compound	symmetry	case	method	remark	result	measured
Zr$_2$Pb$_2$CGe$_3$	Pmm2	-	PBEsol	-	lowest optical phonon at the zone centre (negative if imaginary) -104.3 cm⁻¹	-
YCr$_2$Ga$_2$C	P4/mmm	-	r2SCAN	-	lowest optical phonon at the zone centre (negative if imaginary) 136.2 cm⁻¹	-
CoTe5	P2/m	at 1 GPa	LDA	-	density of states within about 0.2 eV of the Fermi level 0.619 states/eV per atom	-
ScAuGaAl4	P4/mmm	-	OFR2	-	formation energy -0.3 eV per atom	-
In$_2$GaAlP$_4$	P3m1	-	r2SCAN+D4	doubtful: it includes the strain energy of another functional's geometry	formation energy -0.4 eV per atom	-
CsCl-type RhIn	-	-	optB88-vdW	-	volume 17 Å³ per atom	volume 16.32 Å³/atom (diffraction)
Nb$_3$IrPt$_2$	P4/mmm	-	PET-OMat-S (machine-learned potential)	without LO-TO splitting	highest zone-center phonon frequency 218 cm⁻¹	-
MgTe	R3m	-	PBEsol	-	lowest optical phonon at the zone centre (negative if imaginary) 33.20 cm⁻¹; mean lattice thermal conductivity at 300 K 7.706 W/(m K); lattice thermal conductivity across the c axis at 300 K 7.718 W/(m K); lattice thermal conductivity along the c axis at 300 K 7.683 W/(m K); mean lattice thermal conductivity at 300 K with a single isotope of each element 7.911 W/(m K)	-
Ba$_2$MgIn$_3$	Cm	under 2 GPa pressure	MACE-MPA-0 (machine-learned potential)	without LO-TO splitting	highest zone-center phonon frequency 215 cm⁻¹	-
InGaSe$_2$I$_2$	Cm	-0.75% (010) biaxial strain	LDA	-	calculated smallest direct gap 0.938 eV	-
Cu2SiO3	Cmc21	+1.6% biaxial strain in the (100) plane, other dimensions held	PET-MAD-S 1.6+D3(BJ) (machine-learned potential)	without LO-TO splitting	highest zone-center phonon frequency 1122 cm⁻¹	-
NbPtS$_2$Se$_2$	P$\bar{3}$m1	-	optB88-vdW	without LO-TO splitting	highest zone-center phonon frequency 349 cm⁻¹	-
ZrNi$_4$Sn	F$\bar{4}$3m	-	r2SCAN	-	volume 13 Å³ per atom	-
Ru$_5$Cu$_3$	P$\bar{6}$m2	constrained to the Ru$_5$Pt$_3$ lattice	HSE06	-	calculated band gap 0.0 eV	-
PdSe$_5$	P2/m	-	PBEsol	-	transverse speed of sound in a polycrystal 1.940 km/s; elastic Debye temperature 234.2 K	-
BaSrO$_2$	Pmma	superlattice period 1 + 1	PBEsol	-	volume 18 Å³ per atom	-